Calculated properties

DFT (PBEsol) gives the (100) surface of HfPd4Au4 [I4/mmm] (8.6 Å film) a DOS within ~0.2 eV of E<sub>F</sub> of 0.363 states/eV per atom.

r2SCAN meta-GGA predicts that monoclinic AuLaO<sub>3</sub> [#11] has an average volume per atom of 15.8 Å^3/atom. In experiments on AuLaO3 (Pbcm), the volume is 15.02 Å³/atom (diffraction).